Simulation summary

* Ge2S3Sn2Te [Pm, monoclinic]: rVV10 average volume per atom 26.6 Å3/atom
* Au2SbZn [R3m, rhombohedral]: r2SCAN average volume per atom 20.7 Å3/atom
* PtS4Ti [P-3m1, trigonal]: LDA average volume per atom 17.4 Å3/atom
* LaZn [Pm-3m, cubic]: rev-vdW-DF2 average volume per atom 26.6 Å3/atom; vs observed: volume 26.37 Å³/atom (diffraction)
* Cd3Hg3Se5Te [P3m1]: r²SCAN+D4+SOC average volume per atom 29.6 Å3/atom
* S5SbScSn2 [R3m, rhombohedral]: LDA average volume per atom 22.8 Å3/atom
* CoMo2 [I4/mcm, tetragonal]: HSE06 average volume per atom 13.6 Å3/atom
* MnNb3Ta2 [R-3m, rhombohedral]: SG4 average volume per atom 16.9 Å3/atom
* AgAuSn [R-3m, rhombohedral]: AM05 average volume per atom 21.0 Å3/atom
* Hf3AgAu2Zn6 [Immm]: PBEsol average volume per atom 16.0 Å3/atom
* NbCu2Al [P63/mmc]: r2SCAN average volume per atom 14.2 Å3/atom
* hcp Mg [P63/mmc], -2.4% uniaxial strain along [11-20]: r²SCAN+D3(BJ) average volume per atom 21.6 Å3/atom; vs observed: unstrained Mg (P63/mmc): volume 23.79 Å³/atom (diffraction)
* Ge3Ir2Pd [P4/mmm, tetragonal]: PBEsol average volume per atom 14.6 Å3/atom
* Mg2O4Si [Cmc21, orthorhombic], at 5 GPa: MACE-MPA-0 (machine-learned potential) average volume per atom 8.8 Å3/atom; vs observed: Mg2O4Si (Pnma) at ambient pressure: volume 10.37 Å³/atom (295 K, diffraction)
* SnPbS4 [P3m1], 1 + 1 superlattice: rev-vdW-DF2 average volume per atom 23.6 Å3/atom
* LaMgY [I4mm, tetragonal]: PBEsol average volume per atom 29.6 Å3/atom